Computed values

When ordered In0.5Ga0.375Al0.125P (P-4m2) is calculated with DFT-r2SCAN, the volume is 22.9 Å³/atom.

We ran optB88-vdW on SrAu2Al3 (P6/mmm) and found that its volume is 20.4 Å³/atom.

When Ag5In (P-62m) is calculated with DFT-PBEsol, the volume is 17.3 Å³/atom.

We ran DFT-PBEsol on quaternary Heusler CrFeCoGe (F-43m) and found that its volume is 11.2 Å³/atom.

We ran DFT-HSE06 on ordered KInSi0.5Ge1.5O6 (P1) and found that its volume is 13.2 Å³/atom.

When MgNbVO2F8 (Cm) is calculated with rVV10, the volume is 15.1 Å³/atom.

When MoPt3 (Pmmn) (+1.6% biaxial strain parallel to (100)) is calculated with DFT-HSE06, the volume is 15.3 Å³/atom.

When YAl2 (P6/mmm) is calculated with DFT-r2SCAN, the volume is 21.1 Å³/atom.

When rock-salt GaTe (Fm-3m) is calculated with MS2, the volume is 24.1 Å³/atom. In experiments on GaTe (C2/m), the volume is 29.94 Å³/atom (diffraction).

We ran DFT-r2SCAN on β-Ga2O3 (C2/m) (+1% biaxial strain in the (001) plane) and found that its volume is 10.7 Å³/atom. In the lab, unstrained Ga2O3 (C2/m) shows a volume of 10.44 Å³/atom (273 K, diffraction).

When LiMgSb (P63mc) is calculated with DFT-PBEsol, the volume is 23.6 Å³/atom.

When ordered Si0.5Ge0.5 (P63mc) is calculated with DFT-PBEsol, the volume is 21.2 Å³/atom.

We ran DFT-PBEsol on BaPdAgIn (R3m) and found that its volume is 26.3 Å³/atom.

When HfCl3Br (Pmn21) is calculated with rVV10, the volume is 31.7 Å³/atom.

When Ga7NAs6 (I-4m2) is calculated with GFN1-xTB (tight binding), the volume is 22.1 Å³/atom.

When TiW3 (Fm-3m) is calculated with r2SCAN-L, the volume is 16.0 Å³/atom.

We ran DFT-PBEsol on Mg6ZrSn (Amm2) and found that its volume is 21.9 Å³/atom.

We ran PBEsol+D3(BJ) on wurtzite BAs (P63mc) and found that its volume is 13.3 Å³/atom. Experiment gives BAs (F-43m) a volume of 13.63 Å³/atom (diffraction).

When CsTlK2I4 (P2/m) is calculated with MS-PBEl, the volume is 52.1 Å³/atom.

We ran MS-PBEl on GaAl3N3As (Pm) (+0.8% [100] uniaxial strain) and found that its volume is 13.4 Å³/atom.

When HfSn2O6 (P-31m) (+1.2% [0001] uniaxial strain) is calculated with N12, the volume is 11.9 Å³/atom.

When K2RbLaI6 (R3) is calculated with DFT-r2SCAN, the volume is 51.6 Å³/atom.

When ordered Cd0.75Hg0.25S0.75Se0.25 (P3m1) is calculated with DFT-PBEsol, the volume is 25.7 Å³/atom.

When YTaSb (P4/nmm) is calculated with DFT-PBEsol, the volume is 22.5 Å³/atom.

When InB3Sb2As2 (Amm2) (-4.5% biaxial strain parallel to (001)) is calculated with r2SCAN+D3(BJ)-ATM, the volume is 18.1 Å³/atom.

We ran PET-OMat-S (machine-learned potential) on ordered Mg0.5Zn0.5BeS2 (P-42m) and found that its volume is 17.8 Å³/atom.

When CuInAl3GaO8 (R3m) (-1% biaxial strain parallel to (0001)) is calculated with DFT-PBEsol, the volume is 10.0 Å³/atom.

We ran DFT-r2SCAN on B8P5Sb3 (Pm) and found that its volume is 13.9 Å³/atom.

We ran DFT-PBEsol on Co2TaSi2 (I4/mmm) and found that its volume is 12.4 Å³/atom.

We ran r2SCAN+D3(BJ) on V2HfWS8 (Pmm2) and found that its volume is 18.6 Å³/atom.

We ran DFT-PBEsol on LaNiGe (I41md) and found that its volume is 20.4 Å³/atom.

When CuO (P42/mmc) (+4.5% biaxial strain in the (100) plane) is calculated with PET-MAD-S 1.6 (machine-learned potential), the volume is 11.2 Å³/atom. Measurements on unstrained CuO (C2/c) find a volume of 10.13 Å³/atom (diffraction).